{"compound": "ordered Si₀.₇₅Sn₀.₂₅", "space_group": "Cm, monoclinic", "method": "r2SCAN meta-GGA", "density of states within about 0.2 eV of the Fermi level [states/eV per atom]": 0.396}
{"compound": "NiAl₂B₆", "space_group": "R3̄m, rhombohedral", "method": "MACE-MPA-0 (machine-learned potential)", "formation energy [eV per atom]": 0.03}
{"compound": "SnCd2ZnO4", "space_group": "P3m1", "method": "DFT (PBEsol)", "density [g/cm³]": 6.356, "mean distance to the nearest neighbour [Å]": 2.124, "lattice constant a [Å]": 3.471, "lattice constant c [Å]": 11.84, "mean distance from the Sn site to its 4 nearest neighbours [Å]": 2.269}
{"compound": "Cu3Au-type Pt₃Zn", "method": "DFT (PBEsol)", "volume [Å³ per atom]": 14.6, "experimental value": "volume = 14.75 Å³/atom (diffraction)"}
{"compound": "barium cuprate", "space_group": "Cmcm, orthorhombic", "method": "DFT-LDA", "volume [Å³ per atom]": 15.7}
{"compound": "Sr₂ZrSnO₆", "space_group": "P4/m, tetragonal", "method": "LAK", "computed band gap [eV]": 4.41}
{"compound": "rock-salt PbTe", "space_group": "Fm-3m", "system": "at 0.5 GPa", "method": "RPBE", "volume [Å³ per atom]": 36.0, "experimental value": "PbTe (Fm-3m) at ambient pressure: volume = 33.73 Å³/atom (diffraction)"}
{"compound": "PF4Br", "space_group": "P4/nmm", "system": "on the lattice of PF4I", "method": "DFT (PBE)", "electron effective mass [electron masses]": 0.67}
{"compound": "ordered Cd₀.₅Zn₀.₅MnS₂", "space_group": "Pm, monoclinic", "method": "DFT (PBE)", "remark": "not the ground state", "formation energy [eV per atom]": -0.61}
{"compound": "EuCo₂Si₂", "space_group": "I4/mmm, tetragonal", "system": "-2% biaxial strain in the (001) plane", "method": "LDA (VWN)", "remark": "doubtful", "density of states within about 0.2 eV of the Fermi level [states/eV per atom]": 0.855, "spin polarisation near the Fermi level [%]": 44.22}
{"compound": "ZrPtGe", "space_group": "F-43m", "system": "at 6 GPa", "method": "DFT (PBEsol)", "lattice constant a [Å]": 6.063, "density [g/cm³]": 10.70, "mean distance to the nearest neighbour [Å]": 2.625, "shortest distance from Zr to its first shell of neighbours [Å]": 2.625, "longest distance from Zr to its first shell of neighbours [Å]": 2.625, "change in volume [%]": -3.417}
{"compound": "Ta₃Mo₃N₄", "space_group": "P4mm, tetragonal", "method": "DFT (PBE)", "volume [Å³ per atom]": 11.7}